{"formula": "orthorhombic ordered MgS0.25Se0.5Te0.25", "sg": "C222, no. 21", "case": "[001] axis strained uniaxially by +1.6%", "xc": "DFT-HSE06", "theoretical electronic band gap [eV]": 3.2}
{"formula": "monoclinic La2 Na1 O6 Ta1", "sg": "P21/c, no. 14", "xc": "DFT-r2SCAN", "theoretical electronic band gap [eV]": 4.5}
{"formula": "CF5NS2", "sg": "P-1", "case": "at 3 GPa", "xc": "sX-LDA", "theoretical electronic band gap [eV]": 4.2}
{"formula": "orthorhombic Se8 Sn1 W3", "sg": "Imm2, no. 44", "xc": "WC", "theoretical electronic band gap [eV]": 0.0}
{"formula": "monoclinic As1 B6 P5", "sg": "Cm, no. 8", "case": "[001]–[010] shear strain: +3.38%", "xc": "evGW@r2SCAN", "theoretical electronic band gap [eV]": 1.7}
{"formula": "cubic Al1 Cr4 Mo1", "sg": "F-43m, no. 216", "case": "uniaxial [110] strain of +1.5%, laterally clamped", "xc": "SCAN", "theoretical electronic band gap [eV]": 0.0}
{"formula": "ReRh5Ni2", "sg": "I4/mmm", "case": "at 16 GPa", "xc": "DFT-PBEsol", "theoretical electronic band gap [eV]": 0.0}
{"formula": "trigonal S1 Se3 Ta1 W1", "sg": "P-3m1, no. 164", "case": "at p = 4 GPa", "xc": "HSE06+D3(BJ)", "theoretical electronic band gap [eV]": 0.0}
{"formula": "monoclinic Br2 Nb1 O1", "sg": "C2/m, no. 12", "xc": "HSE06+D3", "theoretical electronic band gap [eV]": 1.6}
{"formula": "rhombohedral ordered Mg0.5Zn0.5La2Ag", "sg": "R-3m, no. 166", "case": "in the MgSc4Ag2Zn lattice", "xc": "DFT-PBEsol", "theoretical electronic band gap [eV]": 0.0}
{"formula": "monoclinic Cd1 Cl1 I1", "sg": "P21/m, no. 11", "case": "[001] axis strained uniaxially by +2.4%", "xc": "HSE12", "theoretical electronic band gap [eV]": 3.7}
{"formula": "monoclinic Mo3 S1 Se7 V1", "sg": "Pm, no. 6", "xc": "r2SCAN+rVV10", "theoretical electronic band gap [eV]": 0.0}
{"formula": "orthorhombic B1 O2 Se1 Y1", "sg": "Cmc21, no. 36", "case": "[010] axis strained uniaxially by +2.4%", "xc": "B1WC", "theoretical electronic band gap [eV]": 3.4, "measured": "unstrained B1 O2 Se1 Y1 (Cmc21): band gap = 3.45 eV (optical)"}
{"formula": "Sr2Cu2Cr2TeS5", "sg": "Pm", "xc": "DFT-HSE06", "theoretical electronic band gap [eV]": 1.2}
{"formula": "monoclinic ordered Cs2Mg0.5Cd0.5Pb", "sg": "C2/m, no. 12", "xc": "DFT-HSE06", "theoretical electronic band gap [eV]": 0.5}
{"formula": "monoclinic Ba5 Bi1 O2 P1", "sg": "Cm, no. 8", "xc": "HSEsol", "theoretical electronic band gap [eV]": 1.7}
{"formula": "Cd2Zn3S2Te3", "sg": "R3m", "xc": "MVS", "theoretical electronic band gap [eV]": 1.2}
{"formula": "triclinic Al4 As3 B2 N2 P1", "sg": "P1, no. 1", "xc": "TASK", "theoretical electronic band gap [eV]": 0.8}
{"formula": "monoclinic Ag5 Si3", "sg": "C2/m, no. 12", "xc": "DFT-HSE06", "theoretical electronic band gap [eV]": 0.0}
{"formula": "trigonal H3 Np1", "sg": "P-3m1, no. 164", "case": "under biaxial strain of +2.4% in the (0001) plane", "xc": "AM05+SOC", "theoretical electronic band gap [eV]": 0.0}
{"formula": "triclinic C52H46O4", "sg": "P-1, no. 2", "case": "at p = 3 GPa", "xc": "rVV10", "theoretical electronic band gap [eV]": 1.7}
{"formula": "calcium ferrite-type NaTi2O4", "xc": "DFT-HSE06", "remark": "doubtful: the k-points may have missed a band edge, or a crossing of bands", "theoretical electronic band gap [eV]": 0.0}
{"formula": "orthorhombic Lu1 O4 Ta1", "sg": "Cmc21, no. 36", "xc": "DFT-HSE06", "theoretical electronic band gap [eV]": 5.1}
{"formula": "rhombohedral Ba2 Nb1 O6 Tl1", "sg": "R-3, no. 148", "xc": "DD-r2SCANH", "theoretical electronic band gap [eV]": 4.3}
{"formula": "triclinic C23H25NO4", "sg": "P-1, no. 2", "case": "at p = 2 GPa", "xc": "HISS", "theoretical electronic band gap [eV]": 2.8}
{"formula": "V4AuAlC2", "sg": "P-6m2", "xc": "TPSS", "theoretical electronic band gap [eV]": 0.0}
{"formula": "PdGeS2Se", "sg": "C2/m", "case": "-0.75% biaxial strain in the (010) plane", "xc": "DFT-HSE06", "theoretical electronic band gap [eV]": 2.0}
{"formula": "scotlandite (PbSO3)", "case": "[010]–[100] shear strain: +3.6%", "xc": "HSE06@PBE", "theoretical electronic band gap [eV]": 4.4}
{"formula": "monoclinic Ag1 Se2 Y1", "sg": "C2/m, no. 12", "xc": "SCAN+rVV10", "theoretical electronic band gap [eV]": 2.1}
{"formula": "tetragonal Co5 Mo4 V1", "sg": "P4/mmm, no. 123", "xc": "DFT-PBEsol", "theoretical electronic band gap [eV]": 0.0}
{"formula": "InAl5As4P2", "sg": "P3m1", "xc": "DD-r2SCANH", "theoretical electronic band gap [eV]": 2.4}
{"formula": "tetragonal ordered AlAs0.75Sb0.25", "sg": "P-4m2, no. 115", "xc": "DFT-PBEsol", "theoretical electronic band gap [eV]": 0.9}